formula & symmetry & system & lab value & method & result \\
\hline
LiCN & Pnma & - & - & AFQMC on cohesion (against r²SCAN) & correction by AFQMC to the cohesive energy 0.09 eV per atom \\
Ga$_2$GeS & I$\bar{4}$2d & - & - & r2SCAN meta-GGA & energy of formation -0.38 eV/atom \\
tetragonal TlInSe2 & I4/mcm & - & band gap = 1.12 eV (thermal gap from electrical transport) & HSE06 hybrid DFT & computed band gap 1.10 eV \\
Ga$_2$Y & P6/mmm & compare: elements & volume = 21.05 Å³/atom (diffraction), formation enthalpy = -204.3 kJ/mol (powder, high-temperature direct synthesis calorimetry) & DFT-LDA & volume in LDA 19.52 Å³ per atom; formation energy in LDA -0.749 eV per atom \\
AuOsSc$_2$ & Fm$\bar{3}$m & - & - & r2SCAN meta-GGA & computed band gap 0.00 eV \\
Zn$_2$AgBO$_4$ & I$\bar{4}$2m & - & - & AFQMC on cohesion (with the RPA's size correction) & cohesive energy by AFQMC 4.52 eV per atom; share of the cohesive energy that comes from correlation 37.5 % \\
(10$\bar{1}$2) AlV$_4$C$_3$ MAX phase surface & - & - & - & r2SCAN meta-GGA & work function 3.80 eV \\
Sn$_6$Fe$_6$Sc & P6/mmm & - & - & r²SCAN+DMFT at 600 K with a fixed double counting, paramagnetic & paramagnet's gap by DMFT 0.0 eV; largest instantaneous local moment along one axis by DMFT 2.22 μB; lasting local moment by DMFT 1.59 μB \\
CoSrSbO$_5$ & P2$_1$/c & - & - & r2SCAN meta-GGA & net moment 0.00 μB/atom \\
(1 0 0) FeSbTe surface & P2$_1$/c & - & - & r2SCAN meta-GGA & work function 4.68 eV \\
As$_2$Te$_2$Se & P2$_1$/c & - & - & r2SCAN meta-GGA & shear modulus 10 GPa; Young's modulus 25 GPa \\
pyrochlore La2Hf2O7 & Fd-3m & (110) surface & - & r2SCAN meta-GGA & surface energy 1.42 J/m2 \\